DFT results

RPBE gives O'3-NiNaO<sub>2</sub> (C2/m) a density of states within about 0.4 eV of the Fermi level of 0.269 states/eV per atom, a spin polarisation near the Fermi level of 81.30 % and a largest spin moment on one atom of 0.743 μB. When it is measured, the ordered moment is 1 μB (monoclinic Jahn-Teller distorted layered structure, powder, for Ni, neutron diffraction).
GGA-PBE predicts that the neutral Ni vacancy (V<sub>Ni</sub>) (site 2 of 2) in cobalt nickel silicide CoNi<sub>3</sub>Si<sub>8</sub> (Cmmm) (24-atom cell, μ<sub>i</sub> = μ<sub>i</sub>(pure element)) has a formation energy of 2.43 eV.